DFT results

DFT (PBEsol) run on GeSiO4 (space group C2221), (110) surface, 10.0 Å film finished: IP = 8.08 eV
DFT (r2SCAN) run on cotunnite-type strontium hydride, (001) facet, film 7.2 angstroms in thickness finished: IP = 4.69 eV
DFT-LDA run on ilmenite-type ZnSnO3 (space group R-3), (0001) surface, 9.5 Å film finished: IP = 7.28 eV
DFT (PBEsol) run on ordered Mg0.5Cd0.5S0.5Se0.5 (space group R3m), (11-20) facet, film 4.2 angstroms in thickness finished: IP = 6.24 eV
DFT (r2SCAN) run on Ga2TeSe (space group P3m1), sheet, 1 layer (remark: doubtful) finished: IP = 5.33 eV
HSE06@PBE run on ordered CdS0.5Se0.5 (space group R3m), (11-20) facet, film 8.4 angstroms in thickness finished: IP = 6.42 eV
HSE06@PBE run on HfSnS4 (space group Imma), (110) facet, film 10.3 angstroms in thickness finished: IP = 6.83 eV
DFT-LDA run on α-germanium selenide (space group Pnma), 2D sheet, 2-layer stack finished: IP = 4.79 eV [measured: GeSe (orthorhombic (GeS-type, Pnma)): ionisation energy 5.47 eV (photoemission)]
HSE06@PBE run on ordered GaSe0.75S0.25 (space group Cm), 2D sheet, 1L (remark: doubtful) finished: IP = 6.30 eV
PBEsol+D3(BJ) run on InAl2As3 (space group Imm2), (010) facet, film 18.7 angstroms in thickness finished: IP = 5.13 eV
DFT-LDA run on titanium dioxide(B) (space group C2/m), (001) facet, film 12.5 angstroms in thickness finished: IP = 7.27 eV [measured: TiO2 (P42/mnm): ionisation energy 7.57 eV (single crystal, (001) face, UPS work function plus XPS valence-band edge)]
RPBE run on TiSiC2 (space group P3m1), (11-20) facet, film 6.5 angstroms in thickness finished: IP = 4.04 eV
DFT (PBEsol) run on chalcopyrite BeSnAs2, (110) facet, film 7.9 angstroms in thickness finished: IP = 4.96 eV
DFT (PBE) run on tin diselenide, neutral V_Sn in a sheet, 36-atom simulation cell, biaxially strained in-plane by +0.5% finished: IP = 5.64 eV
rev-vdW-DF2 run on PbBrI (space group P3m1), 2D sheet, 1L (remark: doubtful) finished: IP = 6.71 eV
hybrid DFT (HSE06) run on InS, P substituting for S in a sheet, 12.5% P (remark: doubtful) finished: IP = 6.56 eV
hybrid DFT (HSE06) run on ordered Sn0.4Ge0.6Se0.2Te0.8 (space group Cm), (010) facet, film 8.5 angstroms in thickness (remark: doubtful: the k-mesh, or the interpolation on it, may be too coarse) finished: IP = 4.79 eV
DFT (r2SCAN) run on ordered Sb2S1.5Te1.5 (space group Cm), 2D sheet, 2-layer stack (remark: doubtful) finished: IP = 5.73 eV
DFT (PBEsol) run on In3Ga3Se4Te2, 2D sheet finished: IP = 5.52 eV
DFT (PBE) run on TlAs (space group F-43m), (110) facet, film 11.2 angstroms in thickness finished: IP = 4.62 eV
HSE06@PBE run on indium phosphide, (110) facet, film 6.2 angstroms in thickness finished: IP = 5.59 eV [measured: ionisation energy 5.69 eV ((110) face, photothreshold)]
PBE+D3 run on TlAlPAs (space group P3m1), (11-20) surface, 8.2 Å film finished: IP = 5.19 eV
DFT (PBE) run on TiSnS4 (space group Imma), (110) surface, 5.1 Å film finished: IP = 6.05 eV
DFT (r2SCAN) run on YScInN3 (space group P3m1), (11-20) surface, 10.1 Å film finished: IP = 3.76 eV